DFT results

ordered Sn0.25Si0.625Ge0.125 [P3m1], uniaxial [11-20] strain of -0.5%; GFN1-xTB (tight binding); volume per atom: 24.7 Å3/atom
ScAuGe [P63mc], (11-20) biaxial strain, ε = +3%; PET-OMAD-S (machine-learned potential); strain energy Es: 13.47 meV/atom; mean in-plane normal stress in the tension-positive convention: 3.757 GPa
Y2Ge2O5 [P-3m1]; PBEsol; direction-averaged hole mass mh (harmonic mean): 1.660 m_0
ordered W0.5Mo0.5O3 [P4/mmm]; r2SCAN; unit-cell parameter a: 3.793 Å; unit-cell parameter c: 7.587 Å; ρ_calc: 5.717 g/cc; mean distance to the closest neighbouring atom: 1.896 Å; distance from tungsten to the closest atom in its first coordination shell: 1.897 Å; longest W–neighbour distance in the first coordination sphere: 1.898 Å
CuPt-ordered GaP0.5As0.5, +3% [0001] uniaxial strain, lateral dimensions fixed; r2SCAN+D3(BJ); strain energy Es: 9.849 meV/atom; stress along the uniaxial loading direction (positive for tension): 4.864 GPa
Ag2PdCoF7 [Imma]; PBE+U; formation energy: -1.69 eV atom⁻¹
ordered AlAs0.5Sb0.5 [P-4m2]; PBEsol; volume per atom: 25.9 Å3/atom
PtLi3Sn4 [P2/m]; PET-OMAD-S (machine-learned potential) (remark: doubtful: it relaxed to a cell whose proportions differ from the given one's by over 8%); formation energy: -0.29 eV atom⁻¹
ordered K0.5Li0.5BiO3 [R3]; PBE; volume per atom: 14.8 Å3/atom
rock-salt scandium mononitride; vdW-DF-cx; calculated band gap: 0.00 eV; vs measured: band gap 1.2 eV (rock salt, ARPES)
Cs2Zn3CrP4 [C222]; PBE; formation energy: -0.38 eV atom⁻¹
GeAs2CS5 [P3m1]; rev-vdW-DF2; formation energy: 0.32 eV atom⁻¹
Nb2Re2Se7Te [Pm], +1.5% biaxial strain in the (001) plane; PBE+D3(BJ); unit-cell parameter a: 6.068 Å; unit-cell parameter b: 3.343 Å; unit-cell parameter c: 12.50 Å; ρ_calc: 8.110 g/cc; mean distance to the closest neighbouring atom: 2.567 Å; distance from selenium to the closest atom in its first coordination shell: 2.473 Å
L12 Ni3Ge [Pm-3m], on the lattice of Ni3Si; PBEsol; Fermi-surface average of vF: 1.649 10⁵ m/s; highest spin moment of any atom: 0.000 Bohr magnetons
VNbO4 [Cmmm]; HSE06; net spin moment: 0.33 μ_B/atom
HfZr2SiO8 [P-42m], at 7.5 GPa; PBEsol; volume per atom: 10.1 Å3/atom
W2MoSi6 [C222]; PBEsol; longest Mo–neighbour distance in the first coordination sphere: 2.673 Å
NiZn [R-3m]; SevenNet-l3i5 (machine-learned potential); structural energy difference relative to the P4/mmm form: 103.8 meV/atom
KNaNiF4 [Fmm2], -1% biaxial strain in the (110) plane; r2SCAN; unit-cell parameter a: 5.517 Å; unit-cell parameter b: 5.624 Å; unit-cell parameter c: 12.28 Å; ρ_calc: 3.431 g/cc; mean distance to the closest neighbouring atom: 2.090 Å; distance from potassium to the closest atom in its first coordination shell: 2.421 Å
ordered SnS1.5Se0.5 [P3m1], external pressure of 2 GPa; PBE+D3(BJ); minimum optical phonon frequency ω_min at the Γ point (imaginary modes negative): 38.13 cm-1
1T-hafnium disulphide [P-3m1]; LDA (remark: without LO-TO splitting); highest Γ-point phonon frequency: 335 cm-1; vs measured: highest zone-centre phonon 337.4 cm⁻¹ (1T, single crystal, 300 K, Raman scattering)
GaAlAs2 [Cm], P1 order; PBE+D3(BJ) (remark: doubtful: it includes the strain energy of another functional's geometry); formation energy: -0.35 eV atom⁻¹
KCoF3 [P4/mmm], at 3 GPa; r2SCAN (remark: doubtful: the run may have ended in a false, metastable or unconverged electronic or spin state); electronic DOS in a window of about ±0.4 eV centered on the Fermi energy: 0.685 states/eV per atom; highest spin moment of any atom: 2.725 Bohr magnetons; vs measured: KCoF3 (P4/mmm) at ambient pressure: ordered moment 3.33 μB (powder, for Co, neutron diffraction)
rhombohedral germanium monotelluride, (0001) biaxial strain, ε = -2.4%; PBEsol; minimum optical phonon frequency ω_min at the Γ point (imaginary modes negative): 99.97 cm-1